DFT results

crystal & space group & system & theory & remark & result & experiment \\
\hline
TlSrWNbO6 & F-43m & - & TPSS & doubtful: it includes the strain energy of another functional's geometry & enthalpy of formation -2.23 eV atom⁻¹ & - \\
tetragonal NbLaO$_{4}$ & I4$_{1}$/a, No. 88 & (001) in-plane biaxial strain of +1.5% & PBE & - & cell volume per atom 14.7 Å3/atom & unstrained NbLaO4 (C2/c): volume = 13.95 Å³/atom (diffraction) \\
monoclinic ordered NiGe$_{0.25}$Si$_{0.75}$ & Pm, No. 6 & uniaxial strain ε = +1.6% along [001] & PET-OMat-S (machine-learned potential) & - & cell volume per atom 12.5 Å3/atom & - \\
trigonal Hg$_{6}$S$_{5}$Te & P3m1, No. 156 & - & PET-OMat-S (machine-learned potential) & without LO-TO splitting & ω$_{max}$(Γ) 267 cm^-1 & - \\
trigonal SnO$_{2}$ & P3$_{2}$21, No. 154 & - & PBE & - & cell volume per atom 18.3 Å3/atom & SnO2 (P42/mnm): volume = 11.91 Å³/atom (diffraction) \\
monoclinic NbTi$_{3}$Hf$_{2}$N$_{6}$ & Cm, No. 8 & - & PBEsol & - & cell volume per atom 10.3 Å3/atom & - \\
CdZn4S5 & R3m & -1.2% biaxial strain in the (0001) plane & PBEsol & - & cell length a 3.797 Å; lattice constant c 47.94 Å; density ρ 4.447 g cm⁻³; mean distance to the closest neighbouring atom 2.329 Å; shortest center-to-vertex distance in the Cd coordination polyhedron 2.462 Å; distance from Cd to its farthest first-shell neighbor 2.501 Å & - \\
trigonal ordered Ge$_{0.375}$Si$_{0.625}$ & P3m1, No. 156 & (0001) in-plane biaxial strain of -1.5% & Tersoff (force field) & without LO-TO splitting & ω$_{max}$(Γ) 530 cm^-1 & - \\
tetragonal TiHfSr$_{2}$O$_{6}$ & I4/m, No. 87 & - & r2SCAN & doubtful & effective mass of electrons 0.84 m_e & - \\
trigonal ScInCu$_{2}$O$_{4}$ & P$\bar{3}$m1, No. 164 & - & MACE-MPA-0 (machine-learned potential) & - & bulk modulus B 123 GPa & - \\
rhombohedral Al$_{7}$Te$_{10}$ & R32, No. 155 & - & PBE & - & density ρ 4.213 g cm⁻³; mean distance to the closest neighbouring atom 2.630 Å; cell length a 14.82 Å; lattice constant c 18.21 Å; mean bond length between the Al site and its 4 nearest neighbours 2.669 Å & a = 14.395, c = 17.932 Å (crystal structure determination) \\
LuTlAsCl & - & sheet & PBE0@PBE & doubtful & ionization energy 5.68 eV & - \\
HfTiO4 & I-4m2 & +0.75% biaxial strain in the (001) plane & PBE & - & out-of-plane strain normal to (001) -0.956 % & - \\
gamma-TeO$_{2}$ & P2$_{1}$2$_{1}$2$_{1}$, No. 19 & (001) in-plane biaxial strain of +1.5% & TPSS & - & computed VBM–CBM gap 2.98 eV & unstrained TeO2 (amorphous): optical gap = 3.37 eV \\
rhombohedral Ta$_{3}$Hf$_{2}$N$_{5}$ & R$\bar{3}$m, No. 166 & cell parameters taken from Hf$_{2}$W$_{3}$N$_{5}$ & RPBE & - & electronic DOS in a window of about ±0.2 eV centered on the Fermi energy 0.355 states/eV per atom & - \\
Ba2SnTiO6 & P4mm & - & HSEsol & - & computed lowest direct bandgap 4.167 eV & - \\
AlCl3 & - & 2D form, biaxial in-plane strain ε = +2% & PBE & - & computed VBM–CBM gap 5.29 eV & - \\
hexagonal NiMgB & P6$_{2}$22, No. 180 & - & PBE & - & enthalpy of formation -0.17 eV atom⁻¹ & - \\
hexagonal MoTiS$_{2}$Te$_{2}$ & P$\bar{6}$m2, No. 187 & +1.5% (0001) biaxial strain, out-of-plane dimension fixed & rev-vdW-DF2 & - & electronic DOS in a window of about ±0.2 eV centered on the Fermi energy 0.701 states/eV per atom; strain-induced change in total energy 3.461 meV per atom; average in-plane stress (tensile positive) 1.632 GPa & - \\
tetragonal WTeO$_{6}$ & P4/mmm, No. 123 & - & SevenNet-0 (machine-learned potential) & without LO-TO splitting & ω$_{max}$(Γ) 936 cm^-1 & - \\
monoclinic ZnMnSb$_{2}$O$_{7}$ & C2, No. 5 & uniaxial strain ε = +0.8% along [010] & r2SCAN & - & largest on-site spin moment 4.539 μB; strain-induced change in total energy 0.049 meV per atom; uniaxial stress σ (positive in tension) 0.284 GPa & - \\
rhombohedral AlBiO$_{3}$ & R3c, No. 161 & - & PBE & - & cell volume per atom 11.4 Å3/atom & - \\
triclinic SnSiGe$_{2}$O$_{8}$ & P$\bar{1}$, No. 2 & +1% (001) biaxial strain, out-of-plane dimension fixed & HSE06@PBE & - & computed lowest direct bandgap 3.518 eV & - \\
hexagonal MoSeTe & P$\bar{6}$m2, No. 187 & (0001) in-plane biaxial strain of -4.5% & rVV10 & without LO-TO splitting & ω$_{max}$(Γ) 331 cm^-1 & - \\